optB86b-vdW predicts that YScIn2N4 (P4/mmm, #123) ((001) biaxial strain, ε = +3.6%) has a strain energy of 29.11 meV/atom and a mean in-plane stress σ_∥ (positive = tensile) of 9.335 GPa. LDA gives ordered K0.5Na0.5GeH3 (Pm, #6) a volume of 13.4 Å³/atom. LDA predicts that half-Heusler ScPtSb (-3% biaxial strain in (110), no Poisson relaxation) has a theoretical smallest valence-to-conduction band gap at the same k-point of 0.984 eV. LDA predicts that CuAgBi2O4 (C2/m, #12) has a volume of 17.0 Å³/atom. PBEsol gives CdZn3Se4 (Pmm2) a volume of 23.7 Å³/atom. LDA gives cubic silicon hexaboride a wavenumber of the lowest-lying optical phonon at the Brillouin zone centre (negative if imaginary) of -238.6 1/cm. rVV10 predicts that Sc2Si (P-3m1, #164) has an enthalpy of formation of -0.11 eV per atom. HSE06 predicts that barium indium oxide (I-42m, #121) has a theoretical band gap E_g of 3.03 eV. When Ba2In2O5 (Ima2) is measured, the optical gap is 2.94 eV (at an unstated temperature, by diffuse reflectance spectroscopy, on a polycrystal). PBEsol predicts that ordered Mg0.25Hg0.75S0.5Se0.5 (R-3m, #166) has a theoretical band gap E_g of 0.00 eV. PBEsol gives Ta2NbV3Mn6 (Cmmm) (+3% biaxial strain in the (010) plane) a DOS within ~0.4 eV of E_F of 0.576 states/eV per atom, a strain energy of 25.19 meV/atom and a mean in-plane stress σ_∥ (positive = tensile) of 10.07 GPa. r2SCAN predicts that ordered Ga0.2Al0.8P (I-4, #82) ((001) biaxial strain, ε = -0.8%) has a lattice parameter a of 8.577 Å, a cell length c of 5.509 Å, a D_calc of 2.724 g/cm³, an average distance from each atom to its closest neighbor of 2.361 Å, a shortest Ga–X distance (X in the first shell) of 2.362 Å and a first-shell Ga bond distance (max.) of 2.362 Å. TASK predicts that NaTl2GaF6 (P-3m1, #164) has a theoretical band gap E_g of 7.28 eV. HSE06 gives tetragonal zirconium oxide sulfide a theoretical smallest valence-to-conduction band gap at the same k-point of 1.616 eV. r2SCAN predicts that fluorite-type nickel disilicide ((110) biaxial strain, ε = +1.5%) has a DOS within ~0.2 eV of E_F of 0.278 states/eV per atom, a Fermi-surface average of v_F of 6.569 10⁵ m/s, a strain energy of 5.304 meV/atom and a mean in-plane stress σ_∥ (positive = tensile) of 4.108 GPa. PBEsol gives ZrTa3Cr8 (P-4m2, #115) a DOS within ~0.4 eV of E_F of 0.924 states/eV per atom, a G_H of 83.11 GPa, a Hill Young's modulus E_H of 223.9 GPa, an elastic stiffness c11 of 357.4 GPa, an elastic stiffness c12 of 180.7 GPa and an elastic stiffness c13 of 193.6 GPa. HSE06 predicts that Cu2ZnTiS2Se2 (Fmm2) (remark: without LO-TO splitting) has a highest optical phonon frequency at Γ of 401 1/cm.